DFT results

Formula, Symmetry, Case, Theory, Remark, Result, lab value
TiZrNTe2, -, "Hf-on-Zr substitution in a sheet, on 1 of 7 sublattice sites", PBEsol, -, lattice constant a 3.361 angstrom; z_max − z_min of the atomic positions 6.363 angstrom; mean distance between the dopant and its 3 nearest neighbours 2.235 angstrom; areal strain based on area per atom -0.016 %, -
RuNiAl2, P4/mmm, "(110) surface, 8.4 Å film", PBE, -, work function φ 4.79 eV, -
In3AlO6, R3, -, r2SCAN, -, computed band-gap energy 2.41 eV, -
CsCl-type TiRu, -, -, r²SCAN+rVV10, -, N(E) within ~0.2 eV of EF 0.230 states/eV per atom; mean Fermi velocity ⟨vF⟩ 6.958 10⁵ m/s, -
NiAs-type VP (11-20) surface, -, 12.4 Å slab, PBEsol, -, mean NN distance 2.324 angstrom; film thickness t from the outermost nuclear positions 10.96 angstrom; shortest interatomic contact 2.244 angstrom, -
orthorhombic MgAlB4, Immm, "neutral vacant Al site, 24-atom cell, chemical potentials of the pure elements", LDA, doubtful: it includes the strain energy of another functional's geometry, defect formation enthalpy ΔHf 2.33 eV, -
β-Nb3Br8, -, -, PBE+D3(BJ), -, cell volume per atom 25.2 Å^3/atom, volume = 25.64 Å³/atom (diffraction)
rhombohedral LiGaSe2 (11-20) surface, R3m, 16.2 Å slab, HSE06, -, computed band-gap energy 1.60 eV, "bulk LiGaSe2 (Pna21): band gap = 3.13 eV (295 K, optical transmittance)"